Benchmark for Zn2(PO4)(OH) (P-1)

Density
- calculated, PBE: 3.94 g/cm³
- calculated, r2SCAN+rVV10: 4.22 g/cm³
- calculated, r²SCAN: 4.15 g/cm³
- calculated, r2SCAN+D4: 4.21 g/cm³
- calculated, PBEsol: 4.156 g/cm³
- expt.: 4.12 g/cm³ (tarbuttite, measured specific gravity)

Volume
- calculated, SevenNet-0 (machine-learned potential): 11.32 Å³/atom
- calculated, PBEsol: 10.76 Å³/atom
- calculated, r2SCAN+D4: 10.63 Å³/atom
- calculated, LDA: 10.28 Å³/atom
- calculated, r2SCAN+rVV10: 10.6 Å³/atom
- calculated, PBE: 10.99 Å³/atom
- calculated, r²SCAN: 10.8 Å³/atom
- calculated, MACE-MPA-0 (machine-learned potential): 11.39 Å³/atom
- expt.: 10.82 Å³/atom (diffraction)

Highest zone-center phonon (calculated without LO-TO splitting)
- calculated, r²SCAN: 3634 cm⁻¹
- expt.: 3446 cm⁻¹ (Raman spectroscopy)